Computed values

1. GaYCl6 (space group Fm-3m, #225): r2SCAN calculated minimum direct band gap 2.851 eV
2. Nb15Co (space group Cmmm), +1.6% uniaxial strain along [010]: PET-MAD-S 1.6 (machine-learned potential) volume per atom 17.7 Å^3/atom
3. post-aragonite calcium carbonate (space group Pmmn, #59), at 4 GPa: PET-MAD-S 1.6 (machine-learned potential) volume per atom 10.0 Å^3/atom; vs expt.: CaCO3 (R-3c) at ambient pressure: volume = 12.22 Å³/atom (diffraction)
4. Li5NBr2 (space group Immm, #71), (001)-plane biaxial strain: +3%: WC calculated energy band gap 1.91 eV
5. ZnIr2Mn (space group P4/mmm, #123): PBEsol+SOC (remark: not the ground state; doubtful) magnetic moment per atom 0.18 μ_B/atom
6. Cs6H2ClF3 (space group Cm, #8): r2SCAN-L (remark: doubtful: it includes the strain energy of another functional's geometry) E_f -1.80 eV atom⁻¹
7. YFeC2 (space group Amm2): SevenNet-0 (machine-learned potential) B_0 157 GPa
8. In3VTi4 (space group I4/mmm, #139): r2SCAN E_f -0.18 eV atom⁻¹
9. SnCoMg2 (space group P63/mmc, #194), (0001)-plane biaxial strain: +0.5%: PBEsol density of electronic states g(E) within roughly 0.2 eV on either side of the Fermi level 0.591 states/eV per atom, strain energy 0.744 meV per atom, average in-plane normal stress (+ tensile, − compressive) 1.069 GPa
10. Sc2ZrPd (space group P4/mmm), -0.5% biaxial strain in the (001) plane: r2SCAN (remark: doubtful: the average over energy may be far from the value at the Fermi level itself, and can even change the other way) density of electronic states g(E) within roughly 0.2 eV on either side of the Fermi level 1.066 states/eV per atom
11. CdAg2SiSe2Te2 (space group Fmm2, #42): PET-OMAD-S (machine-learned potential) E_f -0.20 eV atom⁻¹
12. Cu3FeC6N6 (space group P-31m, #162), -1.5% biaxial strain parallel to (11-20), zero out-of-plane strain: PET-OMat-S (machine-learned potential) strain energy 3.668 meV per atom, average in-plane normal stress (+ tensile, − compressive) -2.175 GPa
13. NiPd5Ge4 (space group Pm, #6): PBEsol calculated energy band gap 0.00 eV
14. C5H4N2O3S2 (space group P-1): rVV10 effective mass of electrons 2.35 m₀
15. AuCs2Sb (space group Cmcm, #63): r2SCAN (remark: doubtful) effective mass of electrons 0.61 m₀
16. SnGaYSi (space group P4/mmm, #123): HISS+SOC (remark: doubtful: the k-mesh, or the interpolation on it, may be too coarse) density of electronic states g(E) within roughly 0.2 eV on either side of the Fermi level 0.301 states/eV per atom